DFT results

[optB86b-vdW] BaAuSb [P63/mmc]: density = 8.25 g/cm³, energy above competing phases = -115 meV/atom, states at Fermi level = 0.04 per eV per atom
[r²SCAN] LiC [R-3m]: volume = 8.8 Å³/atom; vs experimental value: LiC (Immm): volume 11.99 Å³/atom (diffraction)
[r²SCAN] Li2Lu5H2Te6 [P-3m1]: density = 8.05 g/cm³, energy above competing phases = 173 meV/atom, cohesive energy = 3.98 eV/atom, states at Fermi level = 0.35 per eV per atom
[r²SCAN] RhSn [P21/c]: spin polarisation of the current, negative for the minority spin = 0.0 %, lowest plasma frequency of any direction = 2.00 eV, highest plasma frequency of any direction = 2.50 eV, resistivity times mean free path = 39.5 10⁻¹⁶ Ω m², resistivity times mean free path, along the best axis = 30.5 10⁻¹⁶ Ω m², resistivity times mean free path, along the worst axis = 49.2 10⁻¹⁶ Ω m²
[r²SCAN] Li2SiO3 [Cmc21]: mean electron effective mass = 0.57 m_e
[r²SCAN] MgZrN2 [R-3m]: mean electron effective mass = 0.39 m_e
[GGA-PBEsol] Ba4AlGe3 [Pmm2]: phonon-limited resistivity at 300 K along the best direction = 74.82 μΩ cm, ratio of the highest to the lowest resistivity by direction = 13.04, phonon-limited resistivity at 77 K by Ziman's formula = 31.26 μΩ cm, rise of the phonon-limited resistivity with temperature at 300 K = 0.346 % per K, Drude lifetime of the electrons at 300 K = 8.7 fs, plasma energy in PBEsol = 1.92 eV
[r²SCAN] LiIr [P63/mmc]: density = 12.47 g/cm³, energy above competing phases = 23 meV/atom, cohesive energy = 4.61 eV/atom, states at Fermi level = 0.54 per eV per atom